DFT results

According to r2SCAN meta-GGA, MnFe3Al in P21/c has an atomic volume of 12.6 Å^3/atom.
According to r2SCAN meta-GGA, Mg₂Ta₇V₂Be₃₂C₂₆ in R3m, no. 160 has an atomic volume of 8.1 Å^3/atom.
At the r²SCAN+rVV10 level, WS₄ in P-1, no. 2 shows an atomic volume of 20.3 Å^3/atom.
At the r2SCAN meta-GGA level, Mg₂CrAu in C2/m, no. 12 shows an atomic volume of 17.8 Å^3/atom.
At the r²SCAN+rVV10 level, MgTaSbO6 in Pbcn shows an atomic volume of 11.0 Å^3/atom.
At the r2SCAN meta-GGA level, InTi₄N₅ in R-3m, no. 166 shows an atomic volume of 11.0 Å^3/atom.
In the lab, CNCl (Pmmn) shows a volume of 21.63 Å³/atom (diffraction). According to HSE06+D3, CNCl in Pmmn has an atomic volume of 20.5 Å^3/atom.
At the r²SCAN+rVV10 level, PdIn₂Se₄ in I4/m, no. 87 shows an atomic volume of 26.0 Å^3/atom.
At the r2SCAN meta-GGA level, Nb4Mo9N14 in P63/m shows an atomic volume of 10.6 Å^3/atom.
At the r2SCAN meta-GGA level, Nd₂PdPb in P4₂/mnm, no. 136 shows an atomic volume of 29.1 Å^3/atom.
According to r2SCAN meta-GGA, Hf3In2Ga in Pbcm has an atomic volume of 20.7 Å^3/atom.
Experimentally, Fe(CH6N3)2(SO4)2F (C2/c) has a volume of 9.69 Å³/atom (293 K, diffraction). At the r²SCAN+rVV10 level, Fe(CH6N3)2(SO4)2F in C2/c shows an atomic volume of 9.3 Å^3/atom.
According to r2SCAN meta-GGA, Au₃IrOF₄ in P-3, no. 147 has an atomic volume of 14.9 Å^3/atom.
According to r2SCAN meta-GGA, CaGa₂WTe₆ in P1, no. 1 has an atomic volume of 32.1 Å^3/atom.
At the DFT (PBEsol) level, CoPd2Te2 in C2 shows an atomic volume of 19.3 Å^3/atom.
According to r²SCAN+U, CuCoB₂O₅ in C2/c, no. 15 has an atomic volume of 10.0 Å^3/atom.
At the r2SCAN meta-GGA level, LaPd₆Si₃ in Pnma, no. 62 shows an atomic volume of 16.4 Å^3/atom.
According to r2SCAN meta-GGA, Li₆TiSi in P4/nmm, no. 129 has an atomic volume of 18.4 Å^3/atom.
At the r²SCAN+rVV10 level, PAt₃O₄ in P2/c, no. 13 shows an atomic volume of 24.0 Å^3/atom.
According to r2SCAN meta-GGA, PbY2ZrO6 in R3 has an atomic volume of 14.5 Å^3/atom.
At the r²SCAN+rVV10 level, Au₂MoO₄(CO₂) in P4₂/nnm, no. 134 shows an atomic volume of 22.2 Å^3/atom.
At the r2SCAN meta-GGA level, Cs₂NiO₃ in Pbcm, no. 57 shows an atomic volume of 25.3 Å^3/atom.
According to r2SCAN meta-GGA, Li₇O₃ in P-3m1, no. 164 has an atomic volume of 9.6 Å^3/atom.
According to r²SCAN+rVV10, Pd2Ir2S5 in P-1 has an atomic volume of 17.3 Å^3/atom.
According to r2SCAN meta-GGA, Mo2GaB2 in Cmmm (no spin) has an atomic volume of 11.1 Å^3/atom.
According to r2SCAN meta-GGA, Ba₂SnGeO₆ in R-3m, no. 166 has an atomic volume of 13.9 Å^3/atom.
According to r2SCAN meta-GGA, CaV₄CoInSi in I4/mmm, no. 139 has an atomic volume of 17.0 Å^3/atom.
According to r2SCAN meta-GGA, Pb₂Cd₄HfO₈ in I4/mmm, no. 139 has an atomic volume of 15.3 Å^3/atom.
In experiments on ZnO (P63mc), the volume is 11.90 Å³/atom (293 K, diffraction). At the r²SCAN+rVV10 level, wurtzite ZnO in P6₃mc, no. 186 shows an atomic volume of 11.7 Å^3/atom.
According to r²SCAN+U, CdMn₂UO₆ in P-1, no. 2 has an atomic volume of 13.7 Å^3/atom.
According to r²SCAN+rVV10, WOI₂ in R-3, no. 148 has an atomic volume of 28.7 Å^3/atom.
At the r2SCAN meta-GGA level, Cu₈Bi in P-3, no. 147 shows an atomic volume of 14.3 Å^3/atom.